DFT results

* BaCa2Sr3 in Cmcm, orthorhombic: r²SCAN formation energy 0.07 eV/atom
* Pd5Pt4Au in P4/mmm: r²SCAN formation energy -0.04 eV/atom
* F6FeTl2Zn in Immm, orthorhombic: r²SCAN+U formation energy -2.34 eV/atom
* Au3InY2 in Fmmm, orthorhombic: r²SCAN formation energy -0.80 eV/atom
* MnPo2Rb2S6 in P63/mcm, hexagonal: r²SCAN+rVV10 formation energy -0.71 eV/atom
* BCu2Rh4Y2 in I4/mmm, tetragonal: r²SCAN formation energy -0.68 eV/atom
* U(PO4)(OH) in Cmce: r²SCAN+U formation energy -2.75 eV/atom
* La6Si2Zn in Immm, orthorhombic: r²SCAN formation energy -0.45 eV/atom
* BaCuPdSi in R3m, rhombohedral: r²SCAN formation energy -0.51 eV/atom
* Ba2InO6Pu in I4/m, tetragonal: r²SCAN+U formation energy -2.91 eV/atom
* YNiPuO6 in P-31c: r²SCAN+U formation energy -2.62 eV/atom
* AuPd9Ti2 in P4/mmm, tetragonal: r²SCAN formation energy -0.50 eV/atom
* NpO6YZn in P-31c, trigonal: r²SCAN formation energy -2.73 eV/atom
* Br2CdFK in P21/m, monoclinic: r²SCAN+rVV10 formation energy -1.85 eV/atom
* AlNiTa4 in P4/mcc, tetragonal: r²SCAN formation energy -0.23 eV/atom
* Ru2Y3Zn3 in Cmcm, orthorhombic: r²SCAN formation energy -0.35 eV/atom
* Al2Ni6Tb3 in Im-3m, cubic: r²SCAN formation energy -0.54 eV/atom
* H6IrNaSr in F-43m, cubic: r²SCAN formation energy -0.65 eV/atom
* ordered Hf2.5Zr0.5C2 in C2/m, monoclinic: r²SCAN formation energy -0.85 eV/atom
* Ag7S2Se2 in Cm, monoclinic: r²SCAN formation energy -0.09 eV/atom
* Ni2PdSb in Pmmn, orthorhombic: r²SCAN formation energy -0.16 eV/atom
* MnNa2O4Tl in P2/m, monoclinic: r²SCAN+U formation energy -1.59 eV/atom
* antimony pentoxide in C2/c, monoclinic: r²SCAN formation energy -1.42 eV/atom [expt.: formation enthalpy = -971.9 kJ/mol, or -1.439 eV/atom (298 K, Barin thermochemical tables)]
* C16H15FO4 in P-1, triclinic: r²SCAN+rVV10 formation energy -0.30 eV/atom
* AsBa2FeO3Sc in P4/nmm, tetragonal: r²SCAN formation energy -2.54 eV/atom
* VW4Mo in P-3m1: r²SCAN formation energy -0.07 eV/atom
* Cd2O8UW in Cmmm, orthorhombic: r²SCAN formation energy -2.30 eV/atom
* CdCuF6Rb2 in Cmmm, orthorhombic: r²SCAN+U formation energy -2.55 eV/atom
* Co3La4RuSi4 in P-4m2, tetragonal: r²SCAN formation energy -0.69 eV/atom
* MgPd3Sb in P2/m, monoclinic: r²SCAN formation energy -0.51 eV/atom
* La3PtRh2Sn3 in P-62m, hexagonal: r²SCAN formation energy -1.00 eV/atom
* V2WMo in P4/mmm: r²SCAN formation energy -0.11 eV/atom